Computed values

| Compound | Symmetry | Theory | Volume [Å³ per atom] | measured |
|---|---|---|---|---|
| BeAl6O10 | P21/c | PET-OMATPES (a learned potential that was trained on r2SCAN), at its own relaxed structure and not DFT's | 8.6 | - |
| B2 NiGa | Pm-3m | revTPSS | 11.8 | volume = 12.02 Å³/atom (diffraction) |
| delta-YH2 | Fm-3m | MS2 | 11.6 | volume = 11.71 Å³/atom (diffraction) |
| spinel CdIn2S4 | - | LAK | 24.0 | volume = 22.48 Å³/atom (diffraction) |